Task: estimate the PBEsol result for the orthorhombic InSc2N3(010) surface [Immm, orthorhombic] (d_slab = 9.1 Å).
Answer: EA 2.98 eV

Task: estimate the PBEsol result for the tetragonal InAl2P3(100) surface [I-4m2, tetragonal] (d_slab = 7.9 Å).
Answer: E_surf 0.88 J m-2

Task: estimate the LDA result for a bromine-for-sulfur substitution (next to 2 Hf and 1 Sn) in orthorhombic HfSnS4 [Imma, orthorhombic] (sublattice concentration 1/16).
Answer: calculated largest eigenvalue gap in the neighborhood of the Fermi level 0.270 eV and calculated gap between the highest occupied and lowest unoccupied levels 0.000 eV

Q: What does AM05 give for a neutral Sb vacancy (site 3 of 5) in InAl4Sb5 [P1] (30-atom cell) (remark: doubtful: the moment doesn't fit the electron count, so bands are partly filled on this k-mesh)?
A: The net spin magnetic moment per cell is 0.704 μB and the highest spin moment of any atom is 0.176 μB.

Task: estimate the MACE-MPA-0 (machine-learned potential) result for a neutral oxygen vacancy defect (site 4 of 5) in monoclinic SrTiGeO5 [P2_1/c, monoclinic] (32-atom cell, chemical potentials of the pure elements).
Answer: formation energy E_f 4.73 eV

Task: estimate the WC result for the rhombohedral ordered Sn0.25Si0.25Ge0.5(11-20) surface [R3m, rhombohedral] (hydrogen-terminated film, 4.1 Å thick).
Answer: ionization potential (IP) 4.93 eV

As measured, the (110) surface of GaSb (F-43m) has an electron affinity of 4.06 eV (single crystal, (110) face, photoelectric threshold minus gap).
Q: What does PBE+D3(BJ) give for the GaSb(110) surface (d_slab = 8.6 Å)?
A: The EA is 3.93 eV.

Q: What does WC give for the rock-salt NiH(001) surface (d_slab = 7.4 Å) (remark: doubtful: it includes the strain energy of another functional's geometry)?
A: The E_surf is 1.56 J m-2.

Task: estimate the PBEsol result for the tetragonal IrCuAl2(110) surface [P4/mmm, tetragonal] (d_slab = 10.5 Å) (remark: doubtful).
Answer: DOS within ~0.2 eV of EF 0.375 states/eV per atom

Experiment gives YAuPb (F-43m) a volume of 25.39 Å³/atom (diffraction).
Task: estimate the PBEsol result for MgAgAs-type YAuPb.
Answer: volume per atom 25.4 Å³/atom

Task: estimate the r2SCAN+D4 result for the (11-20) surface of GaAlP2 [P3m1] (11.7 Å film).
Answer: ionization potential (IP) 5.80 eV

Task: estimate the HSE06+D3(BJ) result for the monoclinic PbZnO2(010) surface [P2_1/m, monoclinic] (d_slab = 12.9 Å) (remark: doubtful: the cells may differ in a second way, such as a distortion that only some of them made, so their differences needn't come from the stated change).
Answer: calculated smallest direct gap 3.140 eV

Q: What does SevenNet-0 (machine-learned potential) give for a neutral gallium vacancy defect in trigonal ScCu2GaO4 [P-3m1, trigonal] (32-atom cell, chemical potentials of the pure elements)?
A: The formation energy E_f is 5.97 eV.

Task: estimate the r2SCAN result for a gallium-for-aluminum substitution (next to 2 Ag and 10 Al) in monoclinic AgAl5 [C2/m, monoclinic] (sublattice concentration 1/30).
Answer: unit-cell parameter a 14.73 angstrom, unit cell dimension b 2.896 angstrom, c lattice constant 4.792 angstrom, average distance from the impurity site to the 12 nearest atoms 2.848 angstrom and relative change in volume per atom 0.119 %

Q: What does PBEsol give for the fluorite-type Al2Cu(110) surface (d_slab = 10.2 Å) (remark: doubtful: it includes the strain energy of another functional's geometry)?
A: The E_surf is 1.41 J m-2.

Q: What does LDA give for the (001) surface of TiIrSi2 [P21/m] (12.0 Å film)?
A: The DOS within ~0.2 eV of EF is 0.558 states/eV per atom.

Q: What does PBEsol+D3(BJ) give for the rhombohedral Mg4AlSb(11-20) surface [R-3m, rhombohedral] (d_slab = 4.7 Å)?
A: The ionization potential (IP) is 3.76 eV.

Q: What does PBE give for the (11-20) surface of InGaAsSb [P3m1] (8.7 Å film)?
A: The EA is 3.98 eV.

Q: What does PBE give for rock-salt LaSe [Fm-3m]?
A: The DOS within ~0.4 eV of EF is 0.625 states/eV per atom.

Task: estimate the PBE result for Te substituting for As in SrZn2As2 [P-3m1] (1 in 12) (remark: doubtful).
Answer: substitution energy 0.23 eV

Q: What does PBE give for the cubic Nb4AlTe8(001) surface [F-43m, cubic] (d_slab = 11.2 Å)?
A: The electron work function is 4.72 eV.

Task: estimate the r2SCAN result for tetragonal ordered GaSb0.5P0.5 [P-4m2, tetragonal].
Answer: calculated bandgap 0.47 eV

Q: What does rev-vdW-DF2 give for an antimony-for-titanium substitution in trigonal TiMoS3Te [P3m1, trigonal] (sublattice concentration 1/4)?
A: The unit-cell parameter a is 3.299 angstrom, the c lattice constant is 13.04 angstrom, the average distance from the impurity site to the 3 nearest atoms is 2.496 angstrom and the relative change in volume per atom is 2.004 %.

Q: What does PBEsol give for KRb3H4 [Pm-3m]?
A: The conduction-band effective mass is 0.50 m_0.

Task: estimate the PBEsol result for the neutral oxygen interstitial in monoclinic ordered Sn0.1Ge0.9 [Cm, monoclinic] (supercell size: 30 atoms, chemical potential limit: Sn-rich).
Answer: formation energy E_f -1.56 eV

Task: estimate the r2SCAN0 result for SnGeS3Se [P3m1].
Answer: calculated largest eigenvalue gap in the neighborhood of the Fermi level 1.139 eV and calculated gap between the highest occupied and lowest unoccupied levels 1.139 eV

Measurements on Rb2PdC2 (P-3m1) find a volume of 26.30 Å³/atom (diffraction).
Q: What does PBEsol give for trigonal Rb2PdC2 [P-3m1, trigonal]?
A: The volume per atom is 25.8 Å³/atom.

Q: What does LDA give for the (010) surface of Mg4Se3Te [Cm] (10.7 Å film) (remark: doubtful: it includes the strain energy of another functional's geometry)?
A: The E_surf is 0.55 J m-2.

Task: estimate the PET-OMat-S (machine-learned potential) result for CaLa5 [C2/m].
Answer: incompressibility 22 GPa

Q: What does r2SCAN give for cubic ordered Sn0.375Si0.125Ge0.5 [P-43m, cubic]?
A: The density ρ is 5.245 g/cm^3, the ⟨dNN⟩ is 2.523 angstrom, the unit-cell parameter a is 5.978 angstrom, the average distance between Si and its 4 nearest neighbours is 2.456 angstrom and the average distance between Sn and its 4 nearest neighbours is 2.636 angstrom.

Q: What does LDA give for a neutral chromium vacancy defect (next to 1 C) in monoclinic Nb2Cr2CN [P2_1/m, monoclinic] (24-atom cell, chemical potentials of the pure elements) (remark: doubtful: it includes the strain energy of another functional's geometry)?
A: The formation energy E_f is 3.60 eV.

Task: estimate the LDA result for a neutral molybdenum vacancy defect (site 1 of 2) in δ3-MoN (supercell size: 32 atoms, chemical potential limit: N-rich) (remark: doubtful: it includes the strain energy of another functional's geometry).
Answer: formation energy E_f -0.03 eV